Computed values

[hybrid DFT (HSE06)] hexagonal Cs3AsO4 (P63, no. 173): volume = 30.2 Å³/atom; vs experiment: Cs3AsO4 (Pnma): volume = 23.30 Å³/atom (diffraction)
[DFT-PBEsol] cubic NaYRuH6 (sodium yttrium ruthenium hydride) (F-43m, no. 216), -1.6% biaxial strain in the (111) plane: static permittivity = 11.8